Computed values

Compound; Symmetry; System; Functional; Remark; Result; observed
In2Ga2Te2SeS; Cm; -; r2SCAN+D3(BJ); -; "hole mass (harmonic mean over directions) 0.258 m_e; energy of mixing from In4Te2SeS and Ga4Te2SeS in the Cm structure 9.300 meV/atom"; -
beta-CdH2O2; -; neutral hydrogen-site vacancy, 30-atom cell, chemical potentials of the pure elements; r2SCAN+rVV10; -; formation energy 2.95 eV; -
Sr4Hf4Pb4BiAs; P1; -; PBE; -; "density 8.713 g/cm³; mean distance to the nearest neighbour 2.938 Å; lattice constant a 6.522 Å; lattice constant b 8.590 Å; lattice constant c 8.770 Å; mean distance from Bi to its 6 nearest neighbours 3.217 Å"; -
tin monoxide (SnO); Pmn2_1; two-dimensional (2D) nanosheet, N = 2 layers; r2SCAN+rVV10; -; ionization energy 5.49 eV; SnO (P4/nmm): ionisation energy 4.65 eV (film, p-type, measured in air, photoelectron spectroscopy in air)
In3PAs2; C222_1; (110) face, thickness t = 17.1 Å; HSEsol; -; calculated band gap 1.40 eV; bulk In3PAs2 (alloy, F-43m): band gap 0.7 eV (0 K, transmission edge and photoluminescence)
LiAuSn2; P-3m1; (10-10) face, thickness t = 14.9 Å; LDA; -; surface energy 0.83 J/m2; -
InAlCO; P3m1; -; PBEsol; -; "lattice constant a 3.419 Å; lattice constant c 5.403 Å; density 5.156 g/cm³; mean distance to the nearest neighbour 1.993 Å; shortest distance between two atoms 1.915 Å"; -
ZrPtSi2; Pmn2_1; (100) face, thickness t = 4.1 Å; PBEsol; -; work function 4.50 eV; -
TiMo2SiC4; P3m1; Ta substituting for Mo (site 4 of 4), 25% Ta; PBEsol; -; density of states within about 0.4 eV of the Fermi level 0.476 states/eV per atom; -
lanthanum monoiodide (LaI); P6_3/mmc; -; PBE; -; "lattice constant a 3.977 Å; lattice constant c 9.711 Å; density 6.637 g/cm³; mean distance to the nearest neighbour 3.342 Å; shortest distance between two atoms 3.342 Å"; a = 3.929, c = 9.712 Å (diffraction)
CuFeTi2O6; R3; tantalum at the titanium position (site 2 of 2), 1 out of 8; PBEsol; -; "lattice constant a 5.065 Å; lattice constant c 13.89 Å; mean distance from the doped site to its 6 nearest neighbours 1.992 Å; change in volume per atom 1.545 %"; -
InGaSe2; Cm; -; HSE06@PBE; -; calculated band gap 1.10 eV; -
MgZn5O6; P3m1; -; PBEsol; -; "calculated widest gap near the Fermi level 0.944 eV; calculated gap between filled and empty levels 0.944 eV"; -
Al3Ga2AsSb4; Cm; -; r2SCAN; -; "mean distance from Ga to its 4 nearest neighbours 2.624 Å; mean distance from Al to its 4 nearest neighbours 2.633 Å"; -
D019 Mg3Al; -; -; r2SCAN; -; calculated band gap 0.00 eV; -
GeSiN2O; Cm; neutral oxygen-site vacancy, -1.5% biaxial epitaxial strain on (001) (ordered-phase indexing), 35-atom simulation cell, elemental phases as reference; r2SCAN; doubtful: it includes the strain energy of another functional's geometry; formation energy 4.46 eV; -
hafnium oxide (HfO2); P-3m1; two-dimensional (2D) nanosheet, N = 3 layers; PBE+D3(BJ); -; "mean distance to the nearest neighbour 2.099 Å; height between the outermost atoms 11.30 Å; mean spacing of the layers 4.682 Å"; -
In3GaAs4; R3m; aluminum at the gallium position, 1 out of 4; r2SCAN; -; "lattice constant a 4.247 Å; lattice constant c 41.64 Å; mean distance from the doped site to its 4 nearest neighbours 2.527 Å; change in volume per atom 0.089 %"; -
4H-silicon carbide; -; (10-10) face, H-capped slab of thickness 5.3 Å; PBEsol; -; surface energy relative to the bulk and H2 molecules -0.007 J/m²; -
RuGe2; Fm-3m; -; PBEsol; -; formation energy -0.04 eV/atom; -
Sb2SeSTe; P2/m; two-dimensional (2D) nanosheet, N = 3 layers; LDA; -; electron affinity 4.85 eV; -
zinc-blende SnGe; -; (110) face, H-capped slab of thickness 10.8 Å; MS2; doubtful: it includes the strain energy of another functional's geometry; surface energy relative to the bulk and H2 molecules 0.387 J/m²; -
NiRuCuAl; F-43m; -; PBE; -; "density of states within about 0.4 eV of the Fermi level 1.049 states/eV per atom; spin polarisation near the Fermi level -33.74 %; largest spin moment on one atom 0.476 μB"; -
CdAlGaS4; I-4; -; PET-OMAD-S (machine-learned potential); -; "shear modulus (Hill average) 23.22 GPa; Young's modulus (Hill average) 58.62 GPa; elastic constant C11 62.90 GPa; elastic constant C12 29.04 GPa; elastic constant C13 32.77 GPa; elastic constant C33 55.23 GPa"; -